DFT results

Q: What does PBEsol give for β-pyrochlore CsO6Os2 (P = 6 GPa)?
A: The density of states within about 0.4 eV of the Fermi level is 0.566 states/eV per atom.

Task: estimate the PBEsol result for wurtzite Si0.5Ge0.5.
Answer: lattice constant a 3.913 Å, lattice constant c 6.463 Å, density 3.903 g/cm³, mean distance to the nearest neighbour 2.401 Å, shortest distance from Si to its first shell of neighbours 2.401 Å and longest distance from Si to its first shell of neighbours 2.418 Å

Task: estimate the PBE result for B2 ScRu in Pm-3m (-1.5% biaxial strain in the (001) plane).
Answer: volume 16.3 Å³/atom
As measured, unstrained ScRu (Pm-3m) has a volume of 16.43 Å³/atom (diffraction).

Task: estimate the MACE-MPA-0 (machine-learned potential) result for WHfSSe3 in P3m1 (remark: doubtful: it includes the strain energy of another functional's geometry).
Answer: formation energy -0.82 eV/atom